With r2SCAN+rVV10, we obtain for NaBaAgHfSe4 in #82 a calculated band gap Eg of 1.9 eV. With r2SCAN+D3(BJ), we obtain for Sr2NbO4 (strontium niobium oxide) in #139 (at 5 GPa) a calculated band gap Eg of 0.0 eV. With mBEEF, we obtain for Al3Ga5Si4O20 in #1 a calculated band gap Eg of 4.7 eV. Calculations on HfZrTiTeO5 in #1 with DD-RSH-CAM yield a calculated band gap Eg of 3.3 eV. Calculations on Al4BiAsSb2 in #160 with SCAN0 yield a calculated band gap Eg of 1.5 eV. With r²SCAN, we obtain for the Ru-Ni-Cu-Al compound RuNiCuAl3 in #38 a calculated band gap Eg of 0.0 eV. With HISS, we obtain for AlSnS2 (aluminum tin sulfide) in #166 a calculated band gap Eg of 0.0 eV. Calculations on CuGaI4 (copper gallium iodide) in #82 (using the CuAlI4 cell parameters) with HSE06 yield a calculated band gap Eg of 2.8 eV. With WC, we obtain for the Ca-Ag-Ga compound CaAg2Ga3 in #191 (using the CaPd2Ga3 cell parameters) a calculated band gap Eg of 0.0 eV. Calculations on the Mg-Zr-Al compound Mg2Zr2Al in #139 with r²SCAN yield a calculated band gap Eg of 0.0 eV. Calculations on the Mo-Ir compound Mo3Ir in #223 (ε_[111] = -2%, uniaxial) with r²SCAN yield a calculated band gap Eg of 0.0 eV. Measurements on unstrained Mo3Ir (Pm-3n) find a band gap of 0 eV (a metal, no gap). Calculations on Cd3Zn2Se3STe in Cm (-1% uniaxial strain along [010]) with HSE06 yield a calculated band gap Eg of 1.2 eV.